Relaxed structures from a DFT study of interstitial Mn in HfS2 (P-3m1)

They can include metastable forms and reference structures, such as a clean host or a free molecule. Learned potentials proposed many of the starting structures, and made any amorphous part.

A periodic cell (Hf36MnS72, charge +4, atomic moments summing to 3 μB), relaxed in r2SCAN+rVV10:
109
Lattice="10.8913 -6.2881 -5.8801 0 12.5762 -5.8801 10.8913 6.2881 5.8801" pbc="T T T"
Hf 9.079 3.145 -8.8
S 10.896 -2.079 -7.308
S 9.08 1.142 -7.264
S 12.694 1.059 -7.298
S 7.346 4.147 -7.263
S 10.814 4.148 -7.266
S 14.51 4.184 -7.311
S 5.464 7.332 -7.307
S 9.08 7.318 -7.299
S 12.697 7.329 -7.308
S 16.366 7.352 -7.313
S 18.274 10.413 -7.294
S 3.63 10.501 -7.346
S 7.256 10.495 -7.336
S 10.905 10.495 -7.334
S 14.531 10.501 -7.347
Hf 16.29 9.479 -5.958
Hf 14.54 6.294 -5.883
Hf 5.453 9.459 -5.895
Hf 9.079 9.487 -5.925
Hf 12.709 9.456 -5.895
Hf 3.664 12.594 -5.85
Hf 14.498 12.593 -5.851
Hf 10.97 -0.057 -5.828
Hf 12.796 3.112 -5.829
Hf 7.252 6.384 -5.829
Hf 10.908 6.382 -5.83
Hf 9.082 3.145 -5.48
S 10.896 -4.229 -4.473
S 9.079 -1.028 -4.465
S 5.465 5.232 -4.465
S 12.697 5.235 -4.467
S 16.377 5.26 -4.473
S 3.603 8.406 -4.473
S 14.56 8.404 -4.474
S 18.279 8.457 -4.522
S 19.972 11.388 -4.522
S 1.801 11.519 -4.468
S 9.08 11.529 -4.45
S 16.361 11.518 -4.47
S 12.742 -1.064 -4.442
S 7.202 2.061 -4.363
S 10.96 2.06 -4.362
S 14.555 2.08 -4.444
S 9.08 5.315 -4.363
S 7.264 8.422 -4.442
S 10.895 8.421 -4.444
S 5.452 11.526 -4.443
S 12.708 11.525 -4.445
S 1.834 1.035 -1.465
S 16.327 1.035 -1.466
S 3.643 4.177 -1.454
S 14.52 4.178 -1.455
S 5.468 7.338 -1.454
S 12.695 7.338 -1.456
S 7.285 10.477 -1.466
S 10.877 10.475 -1.468
S 5.44 1.044 -1.436
S 12.72 1.044 -1.435
S 19.973 1.022 -1.429
S 9.079 1.055 -1.441
S 7.27 4.189 -1.442
S 10.888 4.191 -1.441
S 18.155 4.209 -1.429
S 9.081 7.348 -1.436
S 16.357 7.347 -1.419
S 14.537 10.472 -1.427
S 12.687 13.639 -1.43
S 9.081 13.761 -1.412
S 10.778 16.701 -1.412
Mn 9.08 15.722 -0.16
Hf 18.091 0.023 -0.076
Hf 7.278 12.51 -0.076
Hf 10.882 12.507 -0.076
Hf 12.764 15.768 -0.075
Hf 7.272 0.023 -0.003
Hf 10.887 0.025 -0.004
Hf 1.841 3.136 -0.015
Hf 5.475 3.14 -0.003
Hf 9.079 3.145 0.008
Hf 12.686 3.142 -0.004
Hf 16.321 3.136 -0.015
Hf 19.971 3.134 -0.001
Hf 3.681 6.262 -0.045
Hf 7.282 6.269 -0.003
Hf 10.881 6.271 -0.003
Hf 14.48 6.263 -0.045
Hf 5.465 9.421 -0.017
Hf 9.082 9.401 0.029
Hf 12.69 9.417 -0.015
Hf 14.515 12.583 0
Hf 18.08 6.23 0.051
Hf 16.252 9.397 0.052
S 3.633 2.102 1.436
S 7.266 2.096 1.444
S 10.894 2.099 1.442
S 14.528 2.102 1.434
S 18.156 2.058 1.407
S 5.45 5.241 1.43
S 9.083 5.24 1.442
S 12.712 5.242 1.43
S 16.31 5.223 1.438
S 7.259 8.386 1.432
S 10.9 8.384 1.436
S 14.493 8.367 1.438
S 12.676 11.546 1.407
S 9.079 11.553 1.41
S 10.771 14.744 1.357
Hf 10.963 6.311 5.806

A periodic cell (Hf36MnS72, charge +3, atomic moments summing to 3.8 μB), relaxed in r2SCAN+rVV10:
109
Lattice="10.8913 -6.2881 -5.8801 0 12.5762 -5.8801 10.8913 6.2881 5.8801" pbc="T T T"
S 10.886 -2.088 -7.321
S 12.7 1.059 -7.316
S 9.075 1.161 -7.285
S 7.328 4.14 -7.267
S 10.823 4.142 -7.266
S 14.513 4.179 -7.308
S 5.45 7.322 -7.311
S 9.075 7.319 -7.298
S 12.7 7.323 -7.31
S 16.356 7.348 -7.325
S 3.626 10.5 -7.344
S 7.245 10.477 -7.335
S 10.906 10.477 -7.336
S 14.523 10.499 -7.345
S 18.24 10.461 -7.29
Hf 16.311 9.476 -5.965
Hf 9.075 -3.152 -5.874
Hf 10.958 -0.05 -5.866
Hf 14.55 6.291 -5.877
Hf 5.432 9.441 -5.893
Hf 12.718 9.44 -5.892
Hf 9.076 9.475 -5.924
Hf 3.647 12.588 -5.856
Hf 14.503 12.586 -5.857
Hf 12.794 3.104 -5.835
Hf 7.244 6.375 -5.84
Hf 10.907 6.376 -5.838
Hf 9.073 3.133 -5.513
S 18.285 8.444 -4.555
S 12.727 -1.059 -4.457
S 9.075 -1.012 -4.482
S 5.456 5.225 -4.471
S 12.694 5.225 -4.47
S 16.382 5.249 -4.485
S 3.591 8.394 -4.474
S 14.56 8.396 -4.473
S 1.809 11.505 -4.455
S 9.074 11.518 -4.459
S 16.341 11.506 -4.454
S 10.895 -4.187 -4.448
S 7.196 2.054 -4.378
S 10.953 2.055 -4.378
S 14.548 2.063 -4.44
S 9.075 5.304 -4.379
S 7.259 8.415 -4.447
S 10.892 8.415 -4.445
S 5.443 11.514 -4.447
S 12.707 11.514 -4.447
S 19.966 11.585 -4.329
Hf 19.969 9.515 -3.007
S 3.629 4.174 -1.456
S 14.521 4.174 -1.457
S 5.455 7.33 -1.451
S 12.695 7.329 -1.452
S 7.267 10.411 -1.481
S 10.882 10.41 -1.48
S 9.075 13.529 -1.542
S 1.809 1.027 -1.438
S 5.435 1.037 -1.438
S 9.075 1.04 -1.436
S 12.715 1.036 -1.437
S 16.341 1.028 -1.438
S 19.966 1.02 -1.4
S 7.26 4.179 -1.437
S 10.889 4.178 -1.439
S 18.155 4.2 -1.442
S 9.075 7.315 -1.442
S 16.341 7.347 -1.436
S 14.53 10.467 -1.431
S 12.686 13.634 -1.445
S 10.8 16.747 -1.408
Mn 9.075 15.622 -0.273
Hf 7.305 12.489 -0.14
Hf 10.845 12.489 -0.139
Hf 12.731 15.761 -0.085
Hf 0.037 0.018 -0.006
Hf 7.26 0.001 -0.008
Hf 10.888 0 -0.008
Hf 18.112 0.017 -0.008
Hf 1.822 3.131 -0.015
Hf 5.454 3.132 -0.006
Hf 9.075 3.134 0.005
Hf 12.695 3.133 -0.007
Hf 16.327 3.132 -0.015
Hf 18.083 6.237 0.014
Hf 3.668 6.258 -0.044
Hf 7.265 6.264 -0.004
Hf 10.884 6.262 -0.005
Hf 14.482 6.258 -0.044
Hf 5.463 9.418 -0.003
Hf 9.073 9.371 0.014
Hf 12.69 9.418 -0.003
Hf 16.247 9.393 0.043
Hf 14.492 12.577 0.002
S 10.758 14.731 1.328
S 3.622 2.097 1.435
S 7.255 2.084 1.428
S 10.895 2.082 1.428
S 14.527 2.097 1.433
S 18.145 2.101 1.431
S 5.44 5.229 1.427
S 9.074 5.23 1.433
S 12.71 5.23 1.427
S 16.314 5.229 1.424
S 7.257 8.367 1.44
S 10.894 8.367 1.437
S 14.495 8.351 1.44
S 9.075 11.526 1.385
S 12.66 11.536 1.395

A periodic cell (Hf18MnS36, charge +3, atomic moments summing to 3.8 μB), relaxed in r2SCAN+rVV10 with forces of up to 0.13 eV/Å left:
55
Lattice="10.8913 0 0 5.4457 9.4321 0 0 0 11.7602" pbc="T T T"
Hf 1.945 3.11 0.002
Hf 5.505 3.135 0.001
Hf 7.304 6.274 0.006
Hf 11.04 6.274 0.028
Hf 5.556 9.388 0.008
Hf 9.17 9.406 0.046
Hf 12.81 9.362 0.033
Hf 3.728 6.252 0.106
S 7.452 2.132 1.439
S 10.923 2.107 1.398
S 9.163 5.096 1.444
S 3.732 2.08 1.459
S 5.562 5.189 1.483
S 12.786 5.178 1.483
S 7.349 8.343 1.457
S 10.997 8.346 1.47
S 14.633 8.381 1.48
Mn 9.102 3.177 2.943
S 1.744 1.16 4.405
S 5.415 1.167 4.404
S 9.034 1.253 4.438
S 10.751 4.215 4.445
S 3.576 4.27 4.427
S 5.407 7.433 4.426
S 9.016 7.396 4.401
S 12.64 7.431 4.411
S 7.279 4.246 4.489
Hf 3.579 0.09 5.777
Hf 14.471 6.381 5.837
Hf 7.162 0.069 5.856
Hf 10.89 0.072 5.877
Hf 5.366 3.24 5.879
Hf 12.693 3.217 5.887
Hf 7.203 6.394 5.876
Hf 10.833 6.416 5.852
Hf 9.003 3.245 6.19
S 14.462 8.505 7.243
S 3.582 2.154 7.285
S 5.385 5.337 7.288
S 12.628 5.332 7.257
S 7.232 8.488 7.284
S 10.821 8.483 7.274
S 7.15 2.138 7.365
S 10.895 2.157 7.363
S 9.039 5.408 7.372
S 9.162 0.941 10.275
S 7.303 4.19 10.281
S 11.051 4.208 10.277
S 1.919 1.016 10.351
S 5.572 1.021 10.39
S 3.729 4.191 10.355
S 5.517 7.293 10.362
S 9.182 7.275 10.405
S 12.826 7.298 10.371
Hf 9.197 3.104 11.453

A periodic cell (Hf36MnS72, charge +3, atomic moments summing to 3.9 μB), relaxed in r2SCAN+rVV10:
109
Lattice="10.8913 -6.2881 -5.8801 0 12.5762 -5.8801 10.8913 6.2881 5.8801" pbc="T T T"
S 10.899 -2.086 -7.325
S 9.074 1.048 -7.317
S 12.716 1.045 -7.313
S 7.263 4.191 -7.319
S 10.89 4.194 -7.315
S 14.517 4.176 -7.326
S 5.45 7.334 -7.328
S 9.074 7.339 -7.308
S 12.703 7.335 -7.326
S 16.348 7.346 -7.32
S 18.215 10.448 -7.258
S 3.623 10.479 -7.312
S 7.262 10.469 -7.317
S 10.883 10.463 -7.316
S 14.529 10.476 -7.309
Hf 10.896 -6.242 -5.859
Hf 12.704 -3.126 -5.879
Hf 7.263 0.01 -5.882
Hf 10.889 0.016 -5.882
Hf 14.501 0.013 -5.854
Hf 5.457 3.149 -5.88
Hf 9.075 3.144 -5.88
Hf 12.692 3.14 -5.879
Hf 16.318 3.139 -5.88
Hf 7.262 6.274 -5.878
Hf 10.887 6.279 -5.877
Hf 14.502 6.272 -5.905
Hf 18.109 6.267 -5.87
Hf 1.856 9.41 -5.867
Hf 5.447 9.414 -5.882
Hf 9.071 9.407 -5.858
Hf 12.7 9.417 -5.881
Hf 16.295 9.414 -5.859
Hf 7.253 12.531 -5.901
Hf 10.893 12.531 -5.904
Hf 19.968 9.439 -5.584
S 9.077 -1.05 -4.452
S 1.804 11.513 -4.459
S 5.452 11.527 -4.453
S 12.694 11.53 -4.454
S 16.347 11.521 -4.456
S 10.889 -4.179 -4.443
S 12.699 -1.045 -4.433
S 7.259 2.095 -4.444
S 10.887 2.098 -4.44
S 14.517 2.105 -4.431
S 5.434 5.245 -4.447
S 9.076 5.24 -4.443
S 12.713 5.241 -4.449
S 16.33 5.237 -4.449
S 3.635 8.368 -4.446
S 7.251 8.375 -4.434
S 10.893 8.383 -4.434
S 14.511 8.368 -4.447
S 18.102 8.353 -4.382
S 9.072 11.543 -4.448
S 19.97 11.591 -4.371
S 9.071 0.986 -1.508
S 7.205 4.226 -1.495
S 10.939 4.225 -1.497
S 1.805 1.05 -1.427
S 16.347 1.047 -1.424
S 19.969 1.034 -1.431
S 5.455 1.064 -1.421
S 12.693 1.056 -1.423
S 3.625 4.208 -1.434
S 14.53 4.209 -1.432
S 18.148 4.193 -1.444
S 5.435 7.332 -1.433
S 9.071 7.311 -1.405
S 12.711 7.34 -1.431
S 16.328 7.336 -1.43
S 7.258 10.485 -1.431
S 10.889 10.486 -1.434
S 14.524 10.472 -1.449
S 12.697 13.63 -1.445
S 9.075 13.716 -1.404
S 10.822 16.734 -1.387
Hf 9.074 3.138 -0.294
Hf 3.629 0.001 0
Hf 14.52 0.001 0.001
Hf 18.148 0.046 0.026
Hf 5.403 3.165 -0.013
Hf 12.745 3.163 -0.019
Hf 16.34 3.159 0.003
Hf 19.97 3.169 -0.021
Hf 7.214 6.31 -0.007
Hf 10.933 6.31 -0.009
Hf 14.539 6.304 0.026
Hf 9.076 9.432 0.001
Hf 12.724 9.438 0
Hf 10.936 12.556 0.008
Hf 14.54 12.564 -0.027
S 3.636 2.098 1.433
S 7.328 2.13 1.388
S 10.826 2.129 1.38
S 14.511 2.101 1.431
S 18.157 2.114 1.437
S 9.076 5.15 1.405
S 5.452 5.233 1.444
S 12.693 5.231 1.442
S 16.339 5.242 1.446
S 7.262 8.38 1.435
S 10.893 8.38 1.432
S 14.523 8.4 1.447
S 12.715 11.533 1.433
S 9.08 11.554 1.406
S 10.946 14.639 1.496
Mn 9.072 3.146 2.942

A periodic cell (Hf18MnS36, charge +1, atomic moments summing to 3.8 μB), relaxed in r2SCAN+rVV10 with forces of up to 0.29 eV/Å left:
55
Lattice="10.8913 0 0 5.4457 9.4321 0 0 0 11.7602" pbc="T T T"
Hf 9.094 3.183 0.034
Hf 12.684 3.184 0.035
Hf 5.453 3.208 0.064
Hf 3.637 6.284 0.067
Hf 7.251 6.276 0.067
Hf 10.891 6.297 0.073
Hf 3.579 0.034 0.173
Hf 7.308 0.039 0.172
S 10.887 2.095 1.45
S 3.63 2.126 1.491
S 7.263 2.124 1.499
S 5.446 5.228 1.51
S 9.073 5.222 1.494
S 12.712 5.225 1.495
S 7.236 8.372 1.501
S 10.895 8.374 1.506
S 14.547 8.381 1.506
S 1.761 1.07 4.421
S 5.439 1.061 4.401
S 9.119 1.069 4.42
S 10.886 4.126 4.421
S 9.048 7.314 4.391
S 12.721 7.316 4.396
S 3.624 4.179 4.451
S 7.254 4.179 4.455
S 5.438 7.326 4.458
Hf 10.883 6.219 5.744
Hf 3.567 0.02 5.752
Hf 7.316 0.025 5.75
Hf 1.821 3.145 5.913
Hf 5.436 3.141 5.88
Hf 9.058 3.146 5.913
Hf 3.624 6.269 5.876
Hf 7.253 6.274 5.874
Hf 5.441 9.41 5.912
S 10.886 8.377 7.132
S 3.627 2.044 7.294
S 7.248 2.047 7.294
S 10.887 2.087 7.327
S 5.441 5.232 7.317
S 9.102 5.258 7.296
S 12.665 5.256 7.295
S 7.29 8.385 7.294
S 14.48 8.383 7.292
Mn 10.893 8.314 9.44
S 10.887 4.229 10.343
S 1.853 1.045 10.387
S 9.04 1.043 10.382
S 5.443 1.052 10.381
S 3.647 4.203 10.369
S 7.25 4.201 10.36
S 5.448 7.329 10.373
S 9.011 7.346 10.367
S 12.773 7.338 10.364
Hf 10.887 0.003 11.756

A periodic cell (Hf18MnS36, charge +2, atomic moments summing to 4.5 μB), relaxed in r2SCAN+rVV10 with forces of up to 0.25 eV/Å left:
55
Lattice="10.8913 0 0 5.4457 9.4321 0 0 0 11.7602" pbc="T T T"
S 3.55 2.115 1.345
S 7.264 2.117 1.348
S 10.847 2.083 1.327
S 9.021 5.237 1.329
S 12.672 5.24 1.329
S 10.849 8.33 1.346
S 5.406 5.242 1.359
S 7.207 8.367 1.359
S 14.49 8.374 1.357
Mn 10.848 4.189 2.376
S 5.413 1.032 4.405
S 1.781 1.082 4.447
S 9.052 1.079 4.449
S 3.555 4.163 4.444
S 5.412 7.319 4.42
S 9.086 7.294 4.444
S 12.641 7.29 4.447
S 7.273 4.163 4.45
S 10.861 4.175 4.649
Hf 5.409 3.144 5.819
Hf 9.033 9.408 5.817
Hf 12.687 9.407 5.819
Hf 7.23 6.284 5.86
Hf 14.495 6.274 5.864
Hf 16.312 9.412 5.858
Hf 1.854 3.095 6.014
Hf 8.973 3.088 6.016
Hf 10.861 6.347 6.014
S 3.657 2.043 7.326
S 7.168 2.046 7.325
S 10.862 2.054 7.347
S 5.419 5.223 7.281
S 9.021 5.239 7.349
S 7.232 8.373 7.286
S 10.858 8.437 7.325
S 14.49 8.371 7.28
S 12.7 5.241 7.355
S 1.776 1.009 10.23
S 9.035 1.005 10.228
S 3.621 4.205 10.226
S 7.189 4.202 10.224
S 10.849 4.186 10.201
S 5.406 7.331 10.227
S 9.005 7.349 10.23
S 12.698 7.348 10.232
S 5.4 1.042 10.274
Hf 1.826 3.116 11.53
Hf 8.984 3.111 11.528
Hf 10.85 6.336 11.53
Hf 3.599 -0.001 11.719
Hf 7.203 0.005 11.714
Hf 5.406 3.122 11.71
Hf 7.185 6.298 11.666
Hf 14.521 6.304 11.667
Hf 16.296 9.392 11.667

A periodic cell (Hf18MnS36, charge +4, atomic moments summing to 3.1 μB), relaxed in r2SCAN+rVV10 with forces of up to 0.12 eV/Å left:
55
Lattice="10.8913 0 0 5.4457 9.4321 0 0 0 11.7602" pbc="T T T"
Hf 7.309 0.024 0.021
Hf 10.884 0.021 0.033
Hf 5.502 3.135 0.024
Hf 12.681 3.133 0.026
Hf 7.292 6.232 0.035
Hf 10.892 6.234 0.024
Hf 9.087 3.129 0.121
Hf 3.642 6.271 0.07
S 3.641 1.97 1.438
S 10.801 8.428 1.425
S 7.26 2.071 1.5
S 10.925 2.074 1.502
S 5.475 5.21 1.469
S 9.097 5.245 1.501
S 12.697 5.211 1.467
S 7.388 8.434 1.453
S 14.53 8.394 1.463
Mn 9.086 9.422 2.946
S 5.341 0.98 4.432
S 9.09 1.019 4.419
S 3.635 4.168 4.385
S 7.251 4.202 4.417
S 10.922 4.197 4.423
S 5.468 7.341 4.386
S 12.697 7.343 4.388
S 9.088 7.442 4.45
S 1.926 0.984 4.459
Hf 9.083 3.139 5.818
Hf 3.641 6.284 5.766
Hf 1.842 3.178 5.863
Hf 5.436 3.18 5.852
Hf 7.225 6.275 5.862
Hf 10.94 6.277 5.863
Hf 12.739 9.398 5.856
Hf 16.31 9.391 5.86
Hf 9.067 9.418 6.205
S 7.236 2.08 7.229
S 10.919 2.073 7.24
S 9.077 5.256 7.233
S 5.429 5.245 7.269
S 12.737 5.248 7.275
S 14.527 8.353 7.273
S 3.645 2.164 7.366
S 7.201 8.342 7.375
S 10.968 8.349 7.363
S 1.762 1.064 10.281
S 5.526 1.071 10.268
S 9.084 7.248 10.284
S 9.094 1.061 10.373
S 3.649 4.154 10.414
S 7.3 4.166 10.379
S 10.884 4.164 10.374
S 5.489 7.336 10.423
S 12.702 7.34 10.403
Hf 9.107 9.428 11.442

A periodic cell (Hf36MnS72, charge +4, atomic moments summing to 3.2 μB), relaxed in r2SCAN+rVV10:
109
Lattice="10.8913 -6.2881 -5.8801 0 12.5762 -5.8801 10.8913 6.2881 5.8801" pbc="T T T"
S 10.803 -2.145 -7.298
S 9.073 1.04 -7.326
S 12.704 1.051 -7.312
S 7.255 4.201 -7.327
S 10.9 4.201 -7.326
S 14.521 4.204 -7.303
S 5.441 7.335 -7.309
S 9.077 7.338 -7.317
S 12.713 7.333 -7.309
S 16.323 7.336 -7.309
S 3.636 10.473 -7.327
S 7.262 10.481 -7.316
S 10.891 10.48 -7.317
S 14.517 10.473 -7.327
S 18.15 10.485 -7.312
Hf 7.263 0.048 -5.869
Hf 10.886 0.051 -5.878
Hf 5.458 3.164 -5.876
Hf 9.076 3.177 -5.905
Hf 12.697 3.162 -5.875
Hf 16.298 3.177 -5.877
Hf 3.656 6.305 -5.853
Hf 7.269 6.304 -5.879
Hf 10.884 6.303 -5.88
Hf 14.498 6.306 -5.851
Hf 18.118 6.318 -5.89
Hf 1.834 9.433 -5.879
Hf 5.462 9.433 -5.879
Hf 9.076 9.433 -5.879
Hf 12.692 9.434 -5.881
Hf 16.319 9.434 -5.879
Hf 0.037 12.552 -5.87
Hf 7.268 12.563 -5.878
Hf 10.885 12.563 -5.88
Hf 18.111 12.552 -5.87
Hf 9.071 -3.149 -5.582
S 12.68 -1.066 -4.484
S 10.882 2.103 -4.451
S 1.83 11.531 -4.45
S 12.714 11.533 -4.451
S 19.967 11.549 -4.469
S 10.948 -4.22 -4.388
S 9.079 -0.986 -4.386
S 7.271 2.107 -4.448
S 14.524 2.1 -4.444
S 5.458 5.242 -4.431
S 9.077 5.236 -4.45
S 12.695 5.241 -4.431
S 16.348 5.244 -4.433
S 3.637 8.395 -4.432
S 7.261 8.386 -4.442
S 10.892 8.386 -4.443
S 14.517 8.395 -4.431
S 18.15 8.384 -4.446
S 5.438 11.534 -4.45
S 9.076 11.528 -4.442
S 16.323 11.53 -4.45
S 9.074 7.278 -1.495
S 7.204 10.512 -1.489
S 10.949 10.515 -1.495
S 1.807 1.048 -1.449
S 12.696 1.05 -1.448
S 5.457 1.052 -1.447
S 9.075 1.055 -1.428
S 16.346 1.052 -1.447
S 19.966 1.13 -1.398
S 18.23 4.148 -1.403
S 3.628 4.192 -1.432
S 7.272 4.19 -1.428
S 10.882 4.186 -1.431
S 14.527 4.19 -1.429
S 16.343 7.338 -1.429
S 5.475 7.356 -1.396
S 12.684 7.352 -1.408
S 14.528 10.493 -1.428
S 9.077 13.606 -1.415
S 12.723 13.625 -1.429
S 10.894 16.772 -1.432
Hf 9.082 9.439 -0.296
Hf 3.654 -0.014 -0.028
Hf 14.5 -0.013 -0.027
Hf 1.853 3.112 -0.001
Hf 5.457 3.13 -0.002
Hf 9.077 3.116 0.026
Hf 12.695 3.128 -0.003
Hf 16.297 3.113 0.007
Hf 7.269 6.242 -0.001
Hf 10.888 6.244 -0.01
Hf 3.631 6.291 0.001
Hf 14.521 6.291 0
Hf 12.75 9.462 -0.006
Hf 10.932 12.607 -0.01
Hf 9.077 15.72 0.001
S 3.632 2.087 1.425
S 7.254 2.09 1.448
S 10.898 2.09 1.447
S 14.517 2.087 1.429
S 5.451 5.243 1.433
S 12.7 5.244 1.429
S 16.357 5.225 1.407
S 9.08 5.251 1.449
S 7.35 8.437 1.42
S 10.815 8.432 1.404
S 14.52 8.389 1.433
S 9.079 11.45 1.398
S 12.698 11.527 1.443
S 10.896 14.672 1.435
S 18.097 2.065 1.499
Mn 9.077 9.435 2.94

A periodic cell (Hf18MnS36, charge +4, net moment 3 μB), relaxed in HSE06:
55
Lattice="10.8913 0 0 5.4457 9.4321 0 0 0 11.7602" pbc="T T T"
Hf 9.092 3.174 0.347
S 5.497 5.253 1.329
S 12.697 5.259 1.341
S 7.334 8.444 1.349
S 10.859 8.447 1.348
S 14.541 8.455 1.325
S 3.655 2.066 1.353
S 7.206 2.085 1.441
S 10.988 2.089 1.446
S 9.102 5.36 1.443
S 3.663 4.276 4.334
S 5.439 7.347 4.336
S 12.787 7.343 4.338
S 1.835 1.095 4.381
S 5.502 1.086 4.37
S 9.112 1.205 4.382
S 7.405 4.165 4.378
S 10.821 4.165 4.386
S 9.119 7.347 4.384
Mn 9.113 3.178 5.636
Hf 1.9 3.211 5.735
Hf 5.442 3.205 5.717
Hf 7.246 6.341 5.729
Hf 10.983 6.342 5.736
Hf 5.473 9.412 5.732
Hf 12.75 9.414 5.728
Hf 3.669 0.033 5.815
Hf 3.668 6.322 5.907
S 7.413 2.196 7.15
S 3.673 2.162 7.2
S 10.801 2.198 7.152
S 9.108 5.136 7.155
S 5.516 5.248 7.223
S 12.716 5.256 7.236
S 7.272 8.403 7.202
S 10.958 8.405 7.204
S 14.556 8.454 7.23
Hf 9.102 3.176 8.76
S 1.798 1.112 10.218
S 5.504 1.104 10.21
S 9.102 7.323 10.214
S 9.101 1.182 10.302
S 3.648 4.208 10.263
S 7.374 4.175 10.304
S 10.831 4.175 10.305
S 5.479 7.378 10.264
S 12.714 7.377 10.259
Hf 3.652 0.034 11.536
Hf 0.086 0.005 11.718
Hf 1.892 3.149 11.731
Hf 5.401 3.141 11.719
Hf 3.648 6.321 11.685
Hf 7.287 6.388 11.714
Hf 10.916 6.383 11.718
Hf 12.661 9.429 11.717

A periodic cell (Hf18MnS36, charge +3, net moment 4 μB), relaxed in HSE06:
55
Lattice="10.8913 0 0 5.4457 9.4321 0 0 0 11.7602" pbc="T T T"
Hf 3.668 0.116 0.017
Hf 7.227 0.104 0.022
Hf 7.236 6.31 0.001
Hf 10.881 6.358 0.035
Hf 5.437 3.226 0.09
S 10.882 2.091 1.374
S 9.048 5.313 1.446
S 12.713 5.314 1.447
S 7.14 8.52 1.418
S 14.62 8.51 1.419
S 3.591 2.176 1.468
S 7.283 2.172 1.47
S 5.435 5.344 1.476
S 10.882 8.472 1.455
Mn 10.893 0.019 2.933
S 1.722 0.963 4.447
S 5.456 0.997 4.408
S 9.201 0.952 4.449
S 10.906 4.131 4.387
S 3.628 4.156 4.422
S 7.294 4.159 4.423
S 9.061 7.303 4.392
S 12.747 7.298 4.399
S 5.46 7.382 4.494
Hf 5.46 3.108 5.831
Hf 10.902 6.246 5.775
Hf 9.113 9.366 5.844
Hf 12.671 9.358 5.85
Hf 1.818 3.149 5.868
Hf 9.109 3.163 5.865
Hf 3.622 6.221 5.878
Hf 7.297 6.234 5.869
Hf 5.456 9.375 6.194
S 3.62 2.038 7.236
S 7.306 2.033 7.231
S 5.465 5.201 7.271
S 9.117 5.213 7.284
S 12.685 5.216 7.28
S 10.899 8.319 7.266
S 10.905 2.126 7.361
S 7.355 8.313 7.364
S 14.455 8.314 7.361
S 1.886 1.16 10.265
S 8.986 1.161 10.265
S 3.654 4.256 10.345
S 7.225 4.258 10.344
S 10.879 4.27 10.35
S 5.435 7.345 10.269
S 5.441 1.153 10.36
S 9.04 7.441 10.396
S 12.718 7.433 10.388
Hf 10.887 0.099 11.433
Hf 12.717 3.252 11.748
Hf 9.049 3.242 11.757
Hf 14.518 6.323 11.758

A periodic cell (Hf18MnS36, charge +2, net moment 5 μB), relaxed in HSE06:
55
Lattice="10.8913 0 0 5.4457 9.4321 0 0 0 11.7602" pbc="T T T"
Hf 10.89 6.334 0.003
Hf 5.453 3.185 0.06
S 3.618 2.122 1.446
S 7.285 2.122 1.449
S 10.896 2.06 1.37
S 5.451 5.309 1.442
S 9.072 5.275 1.429
S 12.717 5.281 1.427
S 10.9 8.439 1.429
S 7.2 8.462 1.363
S 14.591 8.464 1.365
Mn 10.893 0.02 2.933
S 5.444 1.036 4.438
S 3.62 4.192 4.439
S 7.271 4.195 4.438
S 10.891 4.165 4.419
S 9.056 7.349 4.419
S 12.723 7.348 4.418
S 1.749 1.009 4.502
S 9.14 1.011 4.502
S 5.445 7.413 4.498
Hf 10.891 6.285 5.806
Hf 5.448 3.143 5.862
Hf 9.078 3.177 5.887
Hf 12.705 3.175 5.89
Hf 7.291 6.27 5.88
Hf 14.488 6.266 5.882
Hf 9.106 9.416 5.889
Hf 12.669 9.414 5.888
Hf 16.33 9.426 6.182
S 3.621 2.09 7.286
S 7.271 2.088 7.285
S 5.443 5.252 7.281
S 9.098 5.254 7.301
S 12.681 5.255 7.302
S 10.89 8.35 7.303
S 10.891 2.163 7.38
S 7.321 8.349 7.376
S 14.457 8.346 7.376
S 9.019 1.123 10.249
S 5.451 7.309 10.249
S 1.885 1.126 10.252
S 5.451 1.121 10.322
S 3.661 4.216 10.327
S 7.245 4.218 10.325
S 10.895 4.223 10.347
S 9.072 7.385 10.336
S 12.717 7.385 10.339
Hf 10.901 0.048 11.445
Hf 3.674 0.055 11.737
Hf 7.236 0.058 11.738
Hf 1.851 3.207 11.745
Hf 9.05 3.2 11.748
Hf 7.269 6.295 11.738
Hf 14.523 6.3 11.736

A periodic cell (Hf18MnS36, charge +1, net moment 4 μB), relaxed in HSE06:
55
Lattice="10.8913 0 0 5.4457 9.4321 0 0 0 11.7602" pbc="T T T"
Hf 10.925 6.286 0.017
Hf 5.467 3.142 0.05
S 10.923 2.048 1.389
S 3.638 2.086 1.449
S 7.308 2.085 1.442
S 9.091 5.233 1.426
S 12.746 5.233 1.431
S 5.472 5.262 1.445
S 7.248 8.417 1.399
S 10.918 8.385 1.427
S 14.596 8.415 1.401
Mn 5.462 9.423 2.933
S 5.45 1.027 4.442
S 3.624 4.181 4.435
S 7.28 4.185 4.441
S 10.898 4.154 4.422
S 9.062 7.329 4.418
S 12.731 7.327 4.416
S 1.775 0.999 4.464
S 9.123 0.997 4.469
S 5.449 7.366 4.477
Hf 5.446 3.129 5.85
Hf 10.899 6.275 5.815
Hf 1.824 3.147 5.882
Hf 9.082 3.148 5.884
Hf 7.291 6.26 5.889
Hf 14.496 6.254 5.888
Hf 9.102 9.4 5.884
Hf 12.685 9.392 5.883
Hf 5.447 9.406 6.089
S 3.63 2.074 7.287
S 7.27 2.068 7.281
S 5.446 5.232 7.287
S 9.103 5.23 7.296
S 12.686 5.23 7.301
S 10.894 8.339 7.303
S 10.896 2.125 7.351
S 7.308 8.337 7.359
S 14.48 8.333 7.363
S 1.891 1.08 10.264
S 5.475 1.077 10.324
S 9.061 1.077 10.271
S 3.683 4.185 10.322
S 7.267 4.185 10.332
S 10.927 4.185 10.337
S 5.473 7.289 10.276
S 9.101 7.345 10.345
S 12.741 7.337 10.337
Hf 0.034 0.007 11.539
Hf 3.685 0.02 11.744
Hf 7.264 0.009 11.742
Hf 1.875 3.161 11.737
Hf 9.082 3.158 11.737
Hf 3.654 6.266 11.744
Hf 7.288 6.267 11.743
